DFT-PBEsol run on Ta₅Ti₂C₆Si in No. 160 finished: DOS near E_F (about ±0.4 eV) = 0.400 states/eV per atom
MACE-MPA-0 (machine-learned potential) run on rutile SnO₂, started as Pnnm finished: elastic constant C44 = 86.02 GPa, ΔE relative to the rutile structure = 0.000 meV/atom; vs expt.: C44 103 GPa (single crystal, ultrasonic pulse superposition)
DFT (LDA) run on WMoS4, sheet, -0.5% biaxial strain in its plane finished: E_vac − E_VBM = 6.02 eV
DFT-PBEsol run on Hf₂Ti₃N₅ in No. 12, -1.6% biaxial strain in the (001) plane (remark: doubtful) finished: strain energy per atom = 9.954 meV/atom
DFT-PBEsol run on MnCr₂Te₄ in No. 12 finished: cell volume per atom = 22.5 Å^3/atom
PBE0 run on cubic KTaO₃ finished: calculated bandgap energy = 4.25 eV; vs expt.: band gap 3.4 eV
DFT-PBE run on Cu₃AgBr₄ in No. 215, +2% biaxial strain in the (001) plane finished: cell volume per atom = 25.7 Å^3/atom
PET-OMat-S (machine-learned potential) run on InRu in Pm-3m (remark: without LO-TO splitting) finished: highest optical phonon frequency at Γ = 189 1/cm
DFT-PBEsol run on Sn2HfTe4Se2, sheet finished: formation enthalpy = -0.38 eV per atom
DFT-PBE run on MgZn3S2Se2 in Pm finished: calculated direct gap E_g,dir = 1.597 eV
DFT-PBE run on SnSi₇C₈ in No. 8, -3% uniaxial strain along [001] finished: average electron effective mass = 0.36 m_e
optB88-vdW run on IrO2 in P42/mnm finished: DOS near E_F (about ±0.2 eV) = 0.500 states/eV per atom, Hill shear modulus = 84.83 GPa, VRH-averaged elastic modulus E = 230.8 GPa, elastic constant C11 = 299.1 GPa, elastic constant C12 = 271.6 GPa, elastic constant C13 = 195.9 GPa
PET-OMat-S (machine-learned potential) run on Y₂InN₃ in No. 139 finished: cell volume per atom = 14.3 Å^3/atom
MACE-MPA-0 (machine-learned potential) run on HfGeO4 in Cmmm, +0.75% uniaxial strain along [010] finished: cell volume per atom = 11.3 Å^3/atom; vs expt.: unstrained HfGeO4 (I41/a): volume 10.34 Å³/atom (diffraction)
CHGNet 0.3.0+D3(BJ) (machine-learned potential) run on In₄S₅Se in No. 5, at 1 GPa (remark: doubtful: it relaxed to a cell whose proportions differ from the given one's by over 8%) finished: cell volume per atom = 22.4 Å^3/atom
HSE03 run on TiV3O8 in C2/m finished: max. atomic spin moment m_s = 0.821 Bohr magnetons
SevenNet-0 (machine-learned potential) run on Pd₈GeSi₇ in No. 8 (remark: doubtful: it relaxed to a cell whose proportions differ from the given one's by over 8%; without LO-TO splitting) finished: highest optical phonon frequency at Γ = 328 1/cm
PBE0 run on Cs₂AgInF₆ in No. 225, on the lattice of Cs2NaInF6 finished: calculated bandgap energy = 4.66 eV
DFT-r2SCAN run on RhCo2Ni in Pmm2 finished: magnetic moment = 1.37 μB/atom
DFT-r2SCAN run on SnSi₃ in No. 156 finished: cell volume per atom = 23.5 Å^3/atom
optB88-vdW run on SrFe₂HfO₆ in No. 146 finished: max. atomic spin moment m_s = 3.731 Bohr magnetons
DFT-PBEsol run on CsCl-type NiAl, at 4 GPa finished: cell volume per atom = 11.5 Å^3/atom; vs expt.: NiAl (Pm-3m) at ambient pressure: volume 11.96 Å³/atom (diffraction)
DFT-PBE run on YFe2Al10 in Cmcm finished: unit-cell edge length a = 8.934 Å, unit-cell edge length b = 10.13 Å, lattice parameter c = 8.978 Å; vs expt.: a = 8.965, b = 10.158, c = 9.011 Å (295 K, diffraction, on the paper's own axes)
DFT-HSE06 run on WSe3 in P-421m finished: calculated direct gap E_g,dir = 1.014 eV